Calculated properties

When ZrSi3O8 (space group P-4m2) (at 12 GPa) is calculated with PBE, the computed band gap is 3.52 eV.
We ran PBE0 on HfTi2SiO8 (space group No. 6) (uniaxial strain ∥ [010]: +3%) and found that its computed band gap is 4.14 eV.
We ran PBE on LiMgGa2Ge2 (space group No. 156) (strained +6.75% in shear between [0001] and [1-100]) and found that its computed band gap is 0.00 eV.
When beta-germanium nitride (space group No. 176) (P63/m symmetry prior to optimization) is calculated with PBEsol, the computed band gap is 1.97 eV.
We ran PBE on defect chalcopyrite mercury thiogallate (+0.5% (001) biaxial strain) and found that its computed band gap is 1.77 eV. As measured, unstrained HgGa2S4 (I-4) has a band gap of 2.84 eV (300 K, same data interpreted as direct gap, unpolarized, optical measurements).
We ran r²SCAN+rVV10 on magnesium oxide (MgO) (space group No. 123) and found that its computed band gap is 2.22 eV. In the lab, MgO (Fm-3m) shows a band gap of 7.7 eV (direct, optical).
When WMoO5 (space group No. 107) is calculated with optB88-vdW, the computed band gap is 0.00 eV.
When h-boron nitride (under biaxial strain of -2.25% in the (0001) plane, other dimensions fixed) is calculated with non-SCC DFTB+LJ (tight binding), the computed band gap is 3.47 eV. Measurements on unstrained BN (hexagonal, P63/mmc) find a band gap of 5.8 eV (298 K).
We ran PBE on Pt3Se4Te2 (space group No. 12) and found that its computed band gap is 0.00 eV.
We ran PBEsol+U on ZnTe (space group F-43m) and found that its computed band gap is 1.67 eV. Measurements on it find a band gap of 2.26 eV (bulk).
We ran PBEsol on Pb5Ge7 (space group C2) (on the lattice of Sn5Ge7) and found that its computed band gap is 0.00 eV.
We ran r2SCAN on HfTiVN3 (space group No. 156) (P = 4 GPa) and found that its computed band gap is 0.00 eV.
When HgZn2SeTe2 (space group P3m1) (+1.5% biaxial strain in the (10-10) plane) is calculated with r²SCANh, the computed band gap is 0.87 eV.
When lanthanum copper oxysulfide (LaCuOS) (space group No. 129) (-1% (001) biaxial strain) is calculated with HSE06, the computed band gap is 2.91 eV. Experimentally, unstrained LaCuOS (ZrCuSiAs type, P4/nmm) has a band gap of 3.1 eV.
We ran PBE+D3(BJ) on Ga3AlAs3Sb (space group No. 156) (under biaxial strain of +2.4% in the (10-10) plane, other dimensions fixed) and found that its computed band gap is 0.00 eV.
When ordered Ta0.5Nb0.5N (space group No. 44) (-3% (100) biaxial strain) is calculated with LAK, the computed band gap is 0.00 eV.
When Sb3AsSe3 (space group R3m) (+2.4% uniaxial strain along [1-100], other dimensions held) is calculated with HSE06, the computed band gap is 1.39 eV.
We ran PBE on cubic zirconium carbide (uniaxial strain ∥ [001]: +1.5%) and found that its computed band gap is 0.00 eV.
We ran r²SCAN+D3(BJ) on HgGaSSe (space group No. 187) (fixed InGaSSe cell) (remark: doubtful: the gap is so narrow that the bands may be crossed or inverted) and found that its computed band gap is 0.12 eV.
We ran WC on ordered Sc0.5Al0.5N (space group No. 156) and found that its computed band gap is 3.07 eV.
When ordered Ta0.25Nb0.75C (space group No. 47) (uniaxial strain ∥ [001]: -1.5%) is calculated with PBEsol, the computed band gap is 0.00 eV.
When rhodium monotelluride (RhTe) (space group No. 216) is calculated with PBE, the computed band gap is 0.00 eV.
We ran rev-vdW-DF2 on ZrNbN2 (space group No. 123) (+2% strain along [001], no Poisson relaxation) and found that its computed band gap is 0.00 eV.
When Ga4TeSe2S (space group No. 8) (-1.2% (001) biaxial strain) is calculated with rev-vdW-DF2, the computed band gap is 0.37 eV.
We ran GW (G₀W₀@PBE) on GaAl3N4 (space group P-4m2) (at 20 GPa) and found that its computed band gap is 4.69 eV. In experiments on Al0.75Ga0.25N (alloy, wurtzite, P63mc), the band gap is 5.25 eV (film, 300 K, deep-UV photoluminescence).
We ran PBE on tetrataenite (NiFe) (-0.5% (001) biaxial strain) and found that its computed band gap is 0.00 eV.
When TiRuIrAl (space group No. 99) (P = 9 GPa) is calculated with LDA, the computed band gap is 0.00 eV.
We ran r2SCAN on orthorhombic Ni4B3 and found that its computed band gap is 0.00 eV.
When CsCu3S2 (space group No. 164) (uniaxial strain ∥ [1-100]: -4.5%) is calculated with PBE+D3+SOC, the computed band gap is 1.76 eV.
We ran HSE06@PBE on perovskite cadmium metastannate and found that its computed band gap is 2.15 eV. Measurements on CdSnO3 (Pnma) find a band gap of 3.0 eV (powder).
We ran PBEsol on PdIn (space group Pm-3m) (at 2.5 GPa) and found that its computed band gap is 0.00 eV. When PdIn (B2, Pm-3m) at ambient pressure is measured, the band gap is 0 eV (a metal, no gap).
When ordered Hf0.25Zr0.75S2 (space group No. 25) is calculated with PBE, the computed band gap is 0.87 eV.